{"compound": "CoFe", "space_group": "C2/m", "system": "+1.5% biaxial strain in the (001) plane", "method": "EAM (force field)", "remark": "doubtful: this method may have relaxed the cell to another structure than the given one", "strain energy per atom [meV atom⁻¹]": -6.881, "half-trace of the in-plane stress tensor (compression negative) [GPa]": -3.859}
{"compound": "Ag2Al2SeS3", "space_group": "#5", "method": "DFT (r2SCAN)", "Voigt–Reuss–Hill shear modulus [GPa]": 19.45, "E_VRH [GPa]": 53.21, "ν_VRH": 0.368, "longitudinal sound velocity v_l (polycrystalline) [km/s]": 4.707, "v_t (polycrystal) [km/s]": 2.150}
{"compound": "TiCoNi2Ge2", "space_group": "P4mm", "method": "hybrid DFT (HSE06)", "average DOS within approximately ±0.2 eV of the Fermi level [states/eV per atom]": 0.295, "spin polarization ratio near the Fermi energy [%]": -26.33, "largest on-site spin moment [Bohr magnetons]": 2.315}
{"compound": "FeCo2Pt3", "space_group": "Cm", "method": "DFT (PBEsol)", "average DOS within approximately ±0.2 eV of the Fermi level [states/eV per atom]": 1.020, "spin polarization ratio near the Fermi energy [%]": -54.79, "largest on-site spin moment [Bohr magnetons]": 2.809}
{"compound": "Pd3Cu3Sn2", "space_group": "Pmmm", "method": "DFT (PBEsol)", "lowest optical phonon frequency at Γ (imaginary shown as negative) [1/cm]": 76.37}
{"compound": "1T-platinum diselenide", "space_group": "#164", "method": "r2SCAN+D3(BJ)", "V/N [Å3/atom]": 20.9, "lab value": "volume = 20.18 Å³/atom (diffraction)"}
{"compound": "LaBiS", "space_group": "#129", "system": "(001) biaxial strain, ε_∥ = -2.4%, ε_⊥ = 0", "method": "DFT (PBEsol)", "strain energy per atom [meV atom⁻¹]": 21.99, "half-trace of the in-plane stress tensor (compression negative) [GPa]": -5.620}
{"compound": "TiNi5", "space_group": "P63/mmc", "method": "hybrid DFT (HSE06)", "average DOS within approximately ±0.4 eV of the Fermi level [states/eV per atom]": 0.749}
{"compound": "Ba2OTe", "space_group": "#129", "method": "DFT (PBEsol)", "V/N [Å3/atom]": 31.4, "lab value": "volume = 31.49 Å³/atom (200 K, diffraction)"}
{"compound": "Zr4NbC4", "space_group": "I4/m", "method": "hybrid DFT (HSE06)", "calculated band-gap energy [eV]": 0.00}
{"compound": "Cu3VS3Te", "space_group": "#160", "method": "DFT (r2SCAN)", "bulk modulus K [GPa]": 44}
{"compound": "Hf2CoAl3", "space_group": "#194", "method": "r2SCAN+SOC", "magnetic moment per atom [μB per atom]": 0.28}
{"compound": "FeOI", "space_group": "#13", "method": "rVV10", "largest on-site spin moment [Bohr magnetons]": 3.426}
{"compound": "C2N2Te3", "space_group": "#62", "system": "(100) biaxial strain, ε_∥ = +3.6%, ε_⊥ = 0", "method": "HSE06+D3(BJ)", "calculated band-gap energy [eV]": 2.42}
{"compound": "Fe2Pd8Ir", "space_group": "C2/m", "method": "DFT (PBEsol)", "V/N [Å3/atom]": 14.1}
{"compound": "TaPt2Pd", "space_group": "#59", "system": "-1.6% equibiaxial strain in (001)", "method": "DFT (r2SCAN)", "first-shell Ta bond distance (max.) [angstrom]": 2.858, "(001) out-of-plane strain [%]": 1.449}